Computed values

barium cadmium antimonide (BaCd2Sb2) [P-3m1] by DFT (PBE) => density ρ 6.039 g/cc, mean nearest-neighbour distance 3.052 Å, unit-cell parameter a 4.862 Å, c lattice constant 8.136 Å, ⟨d⟩ from the Sb site to its 4 NNs 2.954 Å; vs experiment: a = 4.77, c = 8.08 Å (single crystal, single-crystal X-ray diffraction)
cubic SrRuO3 [Pm-3m], at 5 GPa by DFT (PBE) => atomic volume 12.1 A^3/atom; vs experiment: SrRuO3 (Pnma) at ambient pressure: volume = 12.08 Å³/atom (diffraction)